We ran GW (G0W0 from r²SCAN) on Ca<sub>3</sub>HfSnO<sub>7</sub> [I4mm] and found that its theoretical minimum vertical band gap is 5.409 eV.

We ran r²SCAN+rVV10 on alpha-CO [P213] and found that its incompressibility is 5 GPa. In experiments on CO (P63/mmc), the bulk modulus is 1.338 GPa (single crystal, 67.6 K, adiabatic).

We ran PET-OMAD-S (machine-learned potential) on Ga<sub>4</sub>Al<sub>2</sub>As<sub>3</sub>Bi<sub>3</sub> [P3m1] and found that its Hill shear modulus is 23.07 GPa, its Hill Young's modulus E<sub>H</sub> is 59.89 GPa, its elastic modulus C<sub>11</sub> is 81.29 GPa, its elastic modulus C<sub>12</sub> is 32.69 GPa, its elastic modulus C<sub>13</sub> is 30.97 GPa and its elastic modulus C<sub>33</sub> is 93.63 GPa.

We ran WC on Co4Al3Ge [Pmmm] (-3% uniaxial strain along [001], other dimensions held) and found that its density of electronic states g(E) within roughly 0.2 eV on either side of the Fermi level is 0.590 states/eV per atom, its electron spin polarization in an energy window around E<sub>F</sub> is 34.81 %, its max. atomic spin moment m<sub>s</sub> is 0.372 Bohr magnetons, its E<sub>strain</sub> is 12.04 meV/atom and its uniaxial stress σ (positive in tension) is -11.31 GPa.

When Co2Pt4AuCu [P4mm] (+3% biaxial strain in the (110) plane) is calculated with OFR2, the density of electronic states g(E) within roughly 0.2 eV on either side of the Fermi level is 0.826 states/eV per atom, the electron spin polarization in an energy window around E<sub>F</sub> is -45.19 % and the max. atomic spin moment m<sub>s</sub> is 2.009 Bohr magnetons.

When TiCu6Al6 [Immm] is calculated with PET-OMat-S (machine-learned potential), the atomic volume is 13.9 A^3/atom.

We ran GGA-PBEsol on Mn2TaNbO8 [P2] and found that its atomic volume is 10.7 A^3/atom.

When SrGeP2O8 [C2/m] is calculated with HSE, the theoretical minimum vertical band gap is 6.644 eV and the hole effective mass m<sub>h</sub>* harmonically averaged over directions is 1.843 mₑ.

We ran DFT-LDA on calcite-type indium borate (ε_[1-100] = -2%, uniaxial) and found that its conduction-band effective mass is 0.47 mₑ.

We ran r²SCAN on MoRh<sub>3</sub>Pt<sub>4</sub> [I4/mmm] and found that its enthalpy of formation is -0.16 eV atom⁻¹.

When AuBe5-type LuCu<sub>5</sub> is calculated with HSE, the enthalpy of formation is -0.17 eV atom⁻¹. When it is measured, the formation enthalpy is -112.8 kJ/mol (powder, direct synthesis calorimetry).

When HfNi<sub>7</sub> [P-6m2] is calculated with rVV10, the theoretical band gap is 0.00 eV.

When FeIrMnGa [F-43m] is calculated with GGA-PBEsol (remark: without LO-TO splitting), the highest-frequency Γ mode without LO–TO splitting is 255 cm⁻¹.

We ran MACE-MPA-0 (machine-learned potential) on TaV3Co4Ge4 [Pm] (remark: without LO-TO splitting) and found that its highest-frequency Γ mode without LO–TO splitting is 304 cm⁻¹.

When silica [P6<sub>3</sub>22] (uniaxial ε_[11-20] = -2.4%, ε<sub>⊥</sub> = 0) is calculated with TASK (remark: doubtful: the cells may differ in a second way, such as a distortion that only some of them made, so their differences needn't come from the stated change), the hole effective mass m<sub>h</sub>* harmonically averaged over directions is 1.938 mₑ.

We ran DFT-LDA on Bi<sub>2</sub>SbS<sub>4</sub> [Imma] (remark: doubtful: it relaxed to a cell whose proportions differ from the given one's by over 8%) and found that its density of electronic states g(E) within roughly 0.4 eV on either side of the Fermi level is 0.339 states/eV per atom.